HSE06@PBE gives rhombohedral InS [R3m, No. 160] a calculated band gap of 1.33 eV. Experimentally, InS (orthorhombic, Pnnm) has a band gap of 2.11 eV (single crystal, 10 K, optical absorption).
HSE06@PBE gives a two-dimensional crystal of GaSe a calculated band gap of 3.01 eV.
PBE predicts that tetragonal PbZrBa2O6 [P4/mmm, No. 123] has a calculated band gap of 1.20 eV.
HSE06@PBE gives hexagonal MoSSe [P-6m2, No. 187] (strained +5.4% in shear between [1-100] and [11-20]) a calculated band gap of 1.21 eV. In experiments on MoSSe (P3m1), the optical gap is 1.78 eV (film, 1 layer, 0 K, photoluminescence of the neutral exciton).
HSE06 gives InAlAsSb [P3m1] a calculated band gap of 0.00 eV.
rev-vdW-DF2 gives trigonal WTa4N4Cl4 [P3m1, No. 156] (pressure: 4 GPa) a calculated band gap of 0.00 eV.
PBE gives rhombohedral Ni3Co2Si10 [R-3m, No. 166] (under biaxial strain of -1.6% in the (0001) plane) a calculated band gap of 0.00 eV.
HSE06@PBE gives rhombohedral NbGaCs4Br12 [R-3m, No. 166] a calculated band gap of 1.82 eV.
LDA predicts that Sn2SeTe [R-3m] has a calculated band gap of 0.00 eV.
WC gives rhombohedral PbCaF4 [R-3m, No. 166] (under biaxial strain of +2% in the (0001) plane) a calculated band gap of 4.61 eV.
optB86b-vdW predicts that YIn2GaSb4 [Pmm2] has a calculated band gap of 0.00 eV.
PBE predicts that Ga5AlP6 [Cm] has a calculated band gap of 1.37 eV.
PBE predicts that orthorhombic Mo2WSi6 [C222, No. 21] (uniaxial ε_[001] = -2.4%, ε⊥ = 0) has a calculated band gap of 0.00 eV.
HSE06@PBE predicts that AlAs (strained +3% in shear between [001] and [110]) has a calculated band gap of 2.00 eV. As measured, unstrained AlAs (F-43m) has a band gap of 2.13 eV (indirect).
GW (G0W0 from PBE) gives cubic FeMgCaH6 [F-43m, No. 216] (under biaxial strain of -0.75% in the (110) plane) a calculated band gap of 2.64 eV.
HSE06 gives orthorhombic TiSi3O8 [Immm, No. 71] a calculated band gap of 3.59 eV.
LDA predicts that monoclinic NbHfNO3 [P21, No. 4] has a calculated band gap of 2.50 eV.
SCAN gives tetragonal NbTiO4 [I-4m2, No. 119] a calculated band gap of 0.00 eV.
HSE06@PBE gives a two-dimensional crystal of Sb2Se2Te a calculated band gap of 1.11 eV.
HSE06@PBE gives SnGeSi2O8 [Pm] a calculated band gap of 4.30 eV.
GW (G0W0 from PBEsol) predicts that rhombohedral InTlS2 [R-3m, No. 166] has a calculated band gap of 1.20 eV. As measured, InTlS2 (C2/c) has a band gap of 2.2 eV (indirect).
r2SCAN gives hexagonal Pd2Si [P63/mmc, No. 194] (at the lattice parameters of Ni2Si) a calculated band gap of 0.00 eV. Experimentally, unstrained Pd2Si (P-62m) has a band gap of 0 eV (a metal, no gap).
GLLB-SC gives a two-dimensional crystal of MgSnO2 (under an in-plane biaxial strain of -2%) a calculated band gap of 3.92 eV.
r2SCAN gives monoclinic Mo7Ta [C2/m, No. 12] (pressure: 8 GPa) a calculated band gap of 0.00 eV.
LDA predicts that trigonal MnCdTe2 [P-3m1, No. 164] (ε_[0001] = -2%, uniaxial) has a calculated band gap of 0.00 eV. When unstrained MnCdTe2 (alloy, F-43m) is measured, the band gap is 2.2 eV (293 K, optical absorption edge).
GW (G0W0 from LDA) predicts that cubic BaTiO3 [Pm-3m] has a calculated band gap of 3.00 eV. As measured, it has a band gap of 3.41 eV (thermal gap from high-temperature equilibrium conductivity (above 600 C), conductivity minimum vs PO2).
r2SCAN gives trigonal ReMoS3Se [P3m1, No. 156] (under biaxial strain of +1.5% in the (0001) plane) a calculated band gap of 0.00 eV.
PBE predicts that monoclinic NiMgO2 [C2/m, No. 12] (under biaxial strain of +1.5% in the (001) plane) (remark: doubtful) has a calculated band gap of 1.14 eV.
PBE gives B20 NiSi [P213, No. 198] (ε_[111] = +1.2%, uniaxial) a calculated band gap of 0.00 eV. When unstrained NiSi (Pnma) is measured, the band gap is 0 eV (metallic, no gap).
PBEsol predicts that tetragonal CoKF3 [P4/mmm, No. 123] (uniaxial ε_[100] = -3%, ε⊥ = 0) has a calculated band gap of 0.00 eV.
PBEsol+D3(BJ) predicts that orthorhombic Al3B5N8 [Amm2, No. 38] (pressure: 6 GPa) has a calculated band gap of 2.30 eV.
revTPSS predicts that cubic YAgCs2Cl6 [Fm-3m, No. 225] has a calculated band gap of 3.94 eV.